Task: estimate the r²SCAN result for RuAl12 (Im-3, #204).
Answer: formation energy per atom -0.19 eV per atom

Task: estimate the SCAN result for BaUO4 (Pbcm, #57) (remark: doubtful: it includes the strain energy of another functional's geometry).
Answer: formation energy per atom -3.48 eV per atom
Experimentally, BaUO4 (Pbcm) has a formation enthalpy of -1994 kJ/mol, or -3.444 eV/atom (compiled experimental value).